First-principles data

compound, space group, case, method, remark, result, experiment
trigonal CsCdCoH6, P312, at 6 GPa, hybrid DFT (HSE06), -, volume 12.1 Å³ per atom, -
tetragonal ordered Zr0.8Ti0.2Mg, P4/mmm, -1% biaxial strain in the (001) plane, TASK, -, density of states within about 0.2 eV of the Fermi level 0.514 states/eV per atom, -
Mg2Sc2Co, I4/mmm, at 8 GPa, DFT (PBEsol), -, change in volume -10.04 %, -
cubic cadmium oxide (CdO), Fm-3m, -0.8% biaxial strain in the (001) plane, SevenNet-l3i5 (machine-learned potential), -, "energy relative to the unstrained cell 0.935 meV/atom; mean in-plane stress, positive in tension -1.396 GPa", -
Ba2ZrSnS6, Pmn21, -, DFT (PBEsol), doubtful, hole mass (harmonic mean over directions) 0.908 m_e, -
CoPt7, Fm-3m, -, DFT-LDA, -, magnetic moment 0.39 μB per atom, -
orthorhombic Sr2BiTaO6, Amm2, on the lattice of Ba2BiTaO6, HSE06@PBE, -, computed band gap 2.18 eV, -
trigonal UBi2O6, P-3m1, -, DFT (r2SCAN), -, computed band gap 1.61 eV, -
monoclinic Hg2SnBi5, Cm, -, DFT-LDA, doubtful: it relaxed to a cell whose proportions differ from the given one's by over 8%, density of states within about 0.2 eV of the Fermi level 0.450 states/eV per atom, -
trigonal NbCo2NiSi5, P3m1, +1.5% uniaxial strain along [1-100], hybrid DFT (HSE06), -, density of states within about 0.2 eV of the Fermi level 0.156 states/eV per atom, -
cubic Ba2MgSeO6, Fm-3m, +1.2% biaxial strain in the (001) plane, DFT (r2SCAN), -, density 6.157 g/cm³; mean distance to the nearest neighbour 2.061 Å; shortest distance from Mg to its first shell of neighbours 2.104 Å; longest distance from Mg to its first shell of neighbours 2.189 Å; strain normal to the (001) plane -1.128 %, -
trigonal Ba3Mn2FeO9, P3m1, -, PBEsol+DMFT, -, largest lasting moment of a d shell in the paramagnet 3.746 μB; largest instantaneous moment of a d shell 3.905 μB, -
monoclinic TaVSi3C5, Cm, -, EV93, -, magnetic moment 0.07 μB per atom, -
β-silicon nitride, P6_3/m, -1.6% uniaxial strain along [0001], r2SCAN+rVV10, -, electron effective mass 0.68 electron masses, "Si3N4 (amorphous): electron mass = 0.5 m_e (film, approximate value)"
rhombohedral Mg5Zn2Se3Te4, R3m, -, DFT (PBEsol), -, volume 28.7 Å³ per atom, -
tetragonal Ba4Zn6TlCdSn8, I-42m, -, PET-OMat-S (machine-learned potential), -, formation energy -0.39 eV per atom, -
SrPbSi, Pnma, -, hybrid DFT (HSE06), -, computed band gap 0.00 eV, -
tetragonal PbHgTe2, P4/mmm, -, PET-OMat-S (machine-learned potential), without LO-TO splitting, highest zone-center phonon 96 cm⁻¹, -
cubic In2Si, Fm-3m, -, DFT (PBEsol), -, bulk modulus 51 GPa, -
orthorhombic SrCaAuN, Cmcm, -, SevenNet-l3i5 (machine-learned potential), -, bulk modulus 46 GPa, -
trigonal Sr3Al3Ge2NbO14, P321, -, hybrid DFT (HSE06), -, formation energy -2.85 eV per atom, -
hexagonal zirconium monoxide, -, -, WC, -, density of states within about 0.2 eV of the Fermi level 0.052 states/eV per atom, -
tetragonal CrAg2, I4/mmm, -, DFT (PBEsol), -, density 9.107 g/cm³; mean distance to the nearest neighbour 2.772 Å; lattice constant a 3.366 Å; lattice constant c 8.616 Å; mean distance from the Ag site to its 10 nearest neighbours 2.800 Å, -
monoclinic Cd2HgBeTe4, Cm, -, hybrid DFT (HSE06), -, computed band gap 1.39 eV, -
tetragonal TiAg2Al5, I4/mmm, -, DFT (PBEsol), -, formation energy -0.23 eV per atom, -
Co4NiCu3, R-3m, -0.5% biaxial strain in the (10-10) plane, PET-OMat-S (machine-learned potential), -, "energy relative to the unstrained cell 0.537 meV/atom; mean in-plane stress, positive in tension -1.550 GPa", -
rhombohedral Ta2Cr3Ru, R-3m, -, hybrid DFT (HSE06), -, computed band gap 0.00 eV, -
Mg7Pb, P-6m2, -, MACE-MPA-0 (machine-learned potential), -, bulk modulus 37 GPa, -
orthorhombic Ti3Ni4Ge4, Immm, -0.5% biaxial strain in the (001) plane, DFT (r2SCAN), -, computed band gap 0.00 eV, -
monoclinic Sr3TeS6, C2/m, -, hybrid DFT (HSE06), -, volume 26.7 Å³ per atom, -
orthorhombic YAl2GaN4, Cmmm, -, hybrid DFT (HSE06), -, formation energy -0.93 eV per atom, -
D019 Fe3Ge, -, -3.6% biaxial strain in the (0001) plane, SevenNet-0 (machine-learned potential), -, volume 11.4 Å³ per atom, unstrained Fe3Ge (P63/mmc): volume = 12.21 Å³/atom (diffraction)